[optB86b-vdW] RuCoPtSi6 in P3m1, no. 156: density of electronic states g(E) within roughly 0.2 eV on either side of the Fermi level = 0.362 states/eV per atom
[MACE-MPA-0 (machine-learned potential)] rutile SnO2 in P42/mnm, -0.8% uniaxial strain along [001] (remark: without LO-TO splitting): highest-frequency Γ mode without LO–TO splitting = 708 cm^-1 [measured: unstrained SnO2 (rutile, P42/mnm): highest zone-centre phonon 779.5 cm⁻¹ (powder, 80 K, Raman spectroscopy)]
[DFT (PBEsol)] Cd3ZnS3Se in R3m, no. 160: lattice parameter a = 8.148 Å, lattice constant c = 10.04 Å, density = 4.986 g/cc, average nearest-neighbor distance = 2.423 Å
[MACE-MPA-0 (machine-learned potential)] Hf2ZrTiS8 in P-42m, no. 111: mean atomic volume = 20.2 Å³ per atom
[r2SCAN+D3(BJ)] wurtzite cadmium sulfide: c33 = 94.31 GPa, c44 = 14.15 GPa, Hill-averaged Poisson ratio = 0.381, polycrystalline longitudinal sound velocity = 4.196 km/s, isotropic aggregate VS = 1.841 km/s, Debye temperature ΘD from the average sound velocity = 211.5 K [measured: C33 94.1 GPa (hexagonal, single crystal, 298 K), C44 15.04 GPa (wurtzite), Poisson's ratio 0.364 (isotropic average of measured elastic constants), longitudinal speed of sound 4500 m/s, or 4.5 km/s (hexagonal, point group 6mm, single crystal, extensional mode), transverse speed of sound 1.84 km/s (wurtzite), Debye temperature 219 K]
[PBE+D3(BJ)] VSnS4 in P2/m, +3% biaxial strain in the (100) plane, other dimensions held: average nearest-neighbor distance = 2.434 Å, shortest V–neighbor distance in the first coordination shell = 2.390 Å, longest V bond length in the first coordination shell = 2.423 Å
[PET-OMat-S (machine-learned potential)] Al8N5P3 in P3m1: c44 = 40.18 GPa, Hill-averaged Poisson ratio = 0.308, Vickers hardness predicted by an empirical model = 8.151 GPa, polycrystalline longitudinal sound velocity = 8.273 km/s, isotropic aggregate VS = 4.355 km/s, Debye temperature ΘD from the average sound velocity = 604.2 K
[DFT (PBEsol)] Na3BiO4 in Cmmm, no. 65: lattice parameter a = 6.712 Å, unit-cell parameter b = 9.407 Å, lattice constant c = 3.311 Å, density = 5.432 g/cc, average nearest-neighbor distance = 2.222 Å, shortest Na–neighbor distance in the first coordination shell = 2.358 Å
[DFT (PBEsol)] AlBNAs in Pmm2, no. 25, at a pressure of 4 GPa: density of electronic states g(E) within roughly 0.2 eV on either side of the Fermi level = 0.195 states/eV per atom, average electron speed at the Fermi level = 8.429 10⁵ m/s
[r2SCAN meta-GGA] ZrTi2NbSi8 in Pm, no. 6, ε = +2% along [100], all other strain components zero: density of electronic states g(E) within roughly 0.4 eV on either side of the Fermi level = 0.339 states/eV per atom, total energy per atom referenced to zero strain = 4.730 meV per atom, σ_uniaxial (tensile > 0) = 5.046 GPa
[Stillinger-Weber (force field)] HgZnSeTe in R3m, no. 160, ε = +2% along [11-20], all other strain components zero: total energy per atom referenced to zero strain = 2.737 meV per atom, σ_uniaxial (tensile > 0) = 1.580 GPa
[WC] Ta2GeO2, isolated sheet: density of electronic states g(E) within roughly 0.2 eV on either side of the Fermi level = 0.582 states/eV per atom
[DFT (PBE)] CrBi2S2Te2, sheet, +1.5% biaxial strain in its plane: density of electronic states g(E) within roughly 0.2 eV on either side of the Fermi level = 0.555 states/eV per atom, spin polarisation near the Fermi level = 99.87 %, largest on-site spin moment = 3.593 μ_B, total energy per atom referenced to zero strain = 2.652 meV per atom, mean in-plane stress (σxx + σyy)/2 (negative in compression) = 1.441 N/m
[r2SCAN meta-GGA] IrAl3 in R-3m, no. 166: density of electronic states g(E) within roughly 0.2 eV on either side of the Fermi level = 0.371 states/eV per atom, average electron speed at the Fermi level = 6.728 10⁵ m/s
[AM05] LiNiVO4 in Cmcm: largest on-site spin moment = 1.510 μ_B
[HSE06 hybrid DFT] barium titanate (BaTiO3) in Amm2, no. 38: theoretical smallest valence-to-conduction band gap at the same k-point = 3.770 eV [measured: BaTiO3 (P4mm): smallest direct gap 3.05 eV (298 K, optical absorption)]
[MACE-MPA-0+D3(BJ) (machine-learned potential)] Mo2S3Se in P3m1, no. 156, ε = +3% along [1-100], all other strain components zero: lowest optical phonon frequency at Γ (imaginary shown as negative) = 23.11 cm^-1
[DFT (PBEsol)] In4PAs2Sb in Pm, no. 6, under biaxial strain of +0.75% in the (001) plane: longest P bond length in the first coordination shell = 2.627 Å, strain perpendicular to the (001) plane = -0.473 %
[DFT-LDA] CdZn2Te3 in P3m1, -1% uniaxial strain along [1-100]: effective mass of electrons = 0.07 m_e
[DFT (PBEsol)] Li2PBiO6 in R3, no. 146: density = 5.655 g/cc, average nearest-neighbor distance = 1.830 Å, lattice parameter a = 5.064 Å, lattice constant c = 13.87 Å, average P-site bond length (6 nearest neighbors) = 1.737 Å
[MACE-MPA-0 (machine-learned potential)] MoCu in P-6m2, no. 187: ΔEf = 0.36 eV atom⁻¹
[DFT (PBEsol)] CsCl-type nickel monosilicide: mean atomic volume = 11.0 Å³ per atom [measured: NiSi (Pnma): volume 12.10 Å³/atom (diffraction)]
[DFT-LDA] PtAuCuAl in Pmmm, at 9 GPa: density of electronic states g(E) within roughly 0.2 eV on either side of the Fermi level = 0.371 states/eV per atom
[non-SCC DFTB+LJ (tight binding)] h-BN in P63/mmc, +2.4% biaxial strain in the (0001) plane: effective mass of electrons = 0.63 m_e